DFT results

Formula; Space group; Case; Theory; Remark; Result; expt.
Fe2CuPdTe8; C2/m; -; DFT (PBEsol); -; "electronic DOS in a window of about ±0.4 eV centered on the Fermi energy 0.718 states/eV per atom; spin polarization near E_F -22.25 %; largest single-site spin moment (m_max) 0.543 Bohr magnetons"; -
V10MnCuSi4; I-42m; at 5 GPa; BEEF-vdW; -; electronic DOS in a window of about ±0.4 eV centered on the Fermi energy 0.769 states/eV per atom; -
CaV2O4; Cmcm; -; DFT-LDA; "not the ground state; doubtful"; electronic DOS in a window of about ±0.4 eV centered on the Fermi energy 0.501 states/eV per atom; -
Ti6Co4Si3Ge3; Amm2; -; HSE06 hybrid DFT; -; electronic DOS in a window of about ±0.4 eV centered on the Fermi energy 0.513 states/eV per atom; -
Hf4CoNi3Si4; Pm; -; r2SCAN meta-GGA; -; electronic DOS in a window of about ±0.4 eV centered on the Fermi energy 0.512 states/eV per atom; -
Ca5Au2; C2/c; -; r2SCAN meta-GGA; -; electronic DOS in a window of about ±0.4 eV centered on the Fermi energy 0.776 states/eV per atom; -
CeY3Rh4P4; C2; +1% biaxial strain in the (001) plane; HSE06 hybrid DFT; doubtful: the average over energy may be far from the value at the Fermi level itself, and can even change the other way; electronic DOS in a window of about ±0.4 eV centered on the Fermi energy 0.431 states/eV per atom; -
HfTi2Zn2Al2; C2/m; +0.75% biaxial strain in the (001) plane; r2SCAN+SOC; doubtful: the average over energy may be far from the value at the Fermi level itself, and can even change the other way; electronic DOS in a window of about ±0.4 eV centered on the Fermi energy 0.697 states/eV per atom; -
Bi8TeSe3O2; Pm; -; mBEEF; -; electronic DOS in a window of about ±0.4 eV centered on the Fermi energy 0.221 states/eV per atom; -
MoPt12; Im-3; -; revTPSS; -; electronic DOS in a window of about ±0.4 eV centered on the Fermi energy 1.082 states/eV per atom; -
MgCdRh8Zn4Sn2; I4/mmm; on the lattice of MgCdRh8Zn4Ge2; DFT (PBEsol); -; "electronic DOS in a window of about ±0.4 eV centered on the Fermi energy 0.330 states/eV per atom; Hill shear modulus 93.19 GPa; aggregate Young's modulus Y (VRH) 246.8 GPa; stiffness matrix element C11 324.1 GPa; stiffness matrix element C12 194.6 GPa; stiffness matrix element C13 193.5 GPa"; -
TiMo3S6Te2; P3m1; on the lattice of ZrMo3S6Te2; LDA (VWN); -; electronic DOS in a window of about ±0.4 eV centered on the Fermi energy 0.242 states/eV per atom; -
YTiZr6Cu4; I4mm; -; DFT (PBEsol); -; "electronic DOS in a window of about ±0.4 eV centered on the Fermi energy 0.748 states/eV per atom; Hill shear modulus 44.73 GPa; aggregate Young's modulus Y (VRH) 117.8 GPa; stiffness matrix element C11 153.1 GPa; stiffness matrix element C12 84.98 GPa; stiffness matrix element C13 86.42 GPa"; -
ordered ZrSe1.6Te0.4; P3m1; -; optB88-vdW; -; electronic DOS in a window of about ±0.4 eV centered on the Fermi energy 0.242 states/eV per atom; -
CaCuAuSn2; Cm; -; SOGGA; -; electronic DOS in a window of about ±0.4 eV centered on the Fermi energy 0.381 states/eV per atom; -
TiNb15; Pm-3m; +1.6% biaxial strain in the (110) plane; r2SCAN+D3(BJ)-ATM; -; "electronic DOS in a window of about ±0.4 eV centered on the Fermi energy 1.376 states/eV per atom; strain energy per atom 3.623 meV/atom; mean in-plane stress (negative in compression) 1.506 GPa"; -
HfTiGa4Al6; I-42m; -; rev-vdW-DF2; -; electronic DOS in a window of about ±0.4 eV centered on the Fermi energy 0.415 states/eV per atom; -
VMo3S7Se; Cm; -1% uniaxial strain along [001]; r2SCAN+D3(BJ); -; "electronic DOS in a window of about ±0.4 eV centered on the Fermi energy 0.288 states/eV per atom; strain energy per atom 1.152 meV/atom; uniaxial normal stress (compression negative) -2.061 GPa"; -
Ta3ReS6Se2; Imm2; -1.5% biaxial strain in the (010) plane; mTASK; -; electronic DOS in a window of about ±0.4 eV centered on the Fermi energy 0.298 states/eV per atom; -
Fe2CoPd9; P4/mmm; -; optPBE-vdW; -; "electronic DOS in a window of about ±0.4 eV centered on the Fermi energy 1.139 states/eV per atom; spin polarization near E_F -53.50 %; largest single-site spin moment (m_max) 3.195 Bohr magnetons"; -
LaPdZn; Pnma; +1% uniaxial strain along [001]; DFT (PBEsol); -; "electronic DOS in a window of about ±0.4 eV centered on the Fermi energy 0.645 states/eV per atom; strain energy per atom 0.167 meV/atom; uniaxial normal stress (compression negative) 0.399 GPa"; -
Mo3VS8; Pmm2; -; r2SCAN+rVV10; -; electronic DOS in a window of about ±0.4 eV centered on the Fermi energy 0.276 states/eV per atom; -
Sn2BiTeSe3; C2; -; HSE06 hybrid DFT; -; electronic DOS in a window of about ±0.4 eV centered on the Fermi energy 0.232 states/eV per atom; -
TiWRu3Co2Ni; I212121; at 4 GPa; DFT (PBEsol); -; electronic DOS in a window of about ±0.4 eV centered on the Fermi energy 0.967 states/eV per atom; -
NbMoSeTe3; P-6m2; -; vdW-DF-cx; -; electronic DOS in a window of about ±0.4 eV centered on the Fermi energy 0.538 states/eV per atom; -
Hf4ZrSe8Te2; P3m1; at 8 GPa; OFR2; -; electronic DOS in a window of about ±0.4 eV centered on the Fermi energy 0.197 states/eV per atom; -
Mn2Ga5; P4/mbm; -3% biaxial strain in the (001) plane; HSE06 hybrid DFT; -; "electronic DOS in a window of about ±0.4 eV centered on the Fermi energy 0.335 states/eV per atom; spin polarization near E_F -14.14 %; largest single-site spin moment (m_max) 3.575 Bohr magnetons"; unstrained Mn2Ga5 (P4/mbm): ordered moment = 1.777 μB (for Mn, neutron diffraction)
Pt2Al; Pmma; +3% biaxial strain in the (001) plane; r2SCAN+rVV10; -; electronic DOS in a window of about ±0.4 eV centered on the Fermi energy 0.267 states/eV per atom; -
WOBr2I2; P-1; -; rev-vdW-DF2; -; electronic DOS in a window of about ±0.4 eV centered on the Fermi energy 0.281 states/eV per atom; -
FePt5; P4/mmm; spins parallel; r2SCAN meta-GGA; -; "electronic DOS in a window of about ±0.4 eV centered on the Fermi energy 1.087 states/eV per atom; spin polarization near E_F -6.57 %; largest single-site spin moment (m_max) 3.260 Bohr magnetons"; -
Ti5Al3; I4/mcm; -; DFT (PBEsol); doubtful: the average over energy may be far from the value at the Fermi level itself, and can even change the other way; electronic DOS in a window of about ±0.4 eV centered on the Fermi energy 1.135 states/eV per atom; -
Ru2BC3; Fmm2; -; SCAN+rVV10; -; electronic DOS in a window of about ±0.4 eV centered on the Fermi energy 0.517 states/eV per atom; -